Computed values

KCuS (P63/mmc)
functional: r2SCAN+rVV10
V/N: 21.1 Å³ per atom

Al3CO2 (P1)
functional: r2SCAN+rVV10
V/N: 10.3 Å³ per atom

Ba3Ti2S6 (I4/mmm)
functional: DFT-HSE06
V/N: 26.6 Å³ per atom

antifluorite Be2C
functional: DFT-r2SCAN
V/N: 6.8 Å³ per atom
experiment: volume = 6.77 Å³/atom (diffraction)

ZrMnSn (P4/nmm)
functional: DFT-r2SCAN
V/N: 20.4 Å³ per atom

CrSiTeO7 (P-1)
functional: r2SCAN+rVV10
V/N: 11.1 Å³ per atom

Co4AsO7 (F-43m)
functional: r2SCAN+U
V/N: 11.9 Å³ per atom

Pd3SnO5 (Cmmm), spin-restricted
functional: r2SCAN+rVV10
V/N: 12.5 Å³ per atom

BaZn2MoN4 (P3121)
functional: DFT-r2SCAN
V/N: 14.3 Å³ per atom

NbO(SeO3)F (P21/c)
functional: r2SCAN+rVV10
V/N: 14.3 Å³ per atom

MgTaO (C2/m)
functional: DFT-r2SCAN
V/N: 12.3 Å³ per atom

RhVS3 (P2/m)
functional: r2SCAN+rVV10
V/N: 16.8 Å³ per atom

Sr3Sc3Sb4 (P4/m)
functional: DFT-r2SCAN
V/N: 31.1 Å³ per atom

Sr27Se20S6 (Immm)
functional: r2SCANh
V/N: 30.6 Å³ per atom

BaMo2O7 (P-1)
functional: DFT-r2SCAN
V/N: 15.5 Å³ per atom

FeScSe3 (P-1)
functional: r2SCAN+rVV10
V/N: 24.0 Å³ per atom

Re4Tc5Ge (Amm2)
functional: DFT-r2SCAN
V/N: 14.4 Å³ per atom

Fe3Al8 (C2/c)
functional: DFT-r2SCAN
V/N: 13.6 Å³ per atom

Sr5Ti5O13 (P-1)
functional: r2SCAN+U
V/N: 13.2 Å³ per atom

Cs2Ba3Bi4 (P21/c)
functional: r2SCAN+rVV10
V/N: 45.0 Å³ per atom

MgCoC (P63/mmc)
functional: DFT-r2SCAN
V/N: 11.4 Å³ per atom

Y4Ge (Pbcm)
functional: DFT-r2SCAN
V/N: 30.0 Å³ per atom

Ti2Se3 (R-3)
functional: DFT-r2SCAN
V/N: 22.4 Å³ per atom

CuNiO3 (P21/m)
functional: DFT-r2SCAN
V/N: 10.1 Å³ per atom